DFT results

rutile SnO2 in P42/mnm was studied in DFT (PBEsol), where its elastic stiffness constant C44 equals 89.09 GPa, its Hill-averaged Poisson ratio equals 0.300, its polycrystalline P-wave velocity equals 6.711 km s⁻¹, its transverse wave speed cT in a polycrystalline solid equals 3.584 km s⁻¹ and its Debye temperature from elastic constants equals 517.6 K. As measured, it has a C44 of 103.1 GPa (cassiterite (rutile structure), 298 K), a Poisson's ratio of 0.29 (single crystal, Voigt-Reuss-Hill average of ultrasonic elastic constants), a longitudinal speed of sound of 7.02 km/s (rutile), a transverse speed of sound of 3.4 km/s (cassiterite, mean value for mineral) and a Debye temperature of 554.8 K (rutile, 298 K, from elastic constants, Hill average of measured single-crystal constants).

ZnHgTe2 in P3m1 was studied in DFT (PBEsol), where its volume equals 31.2 Å³ per atom.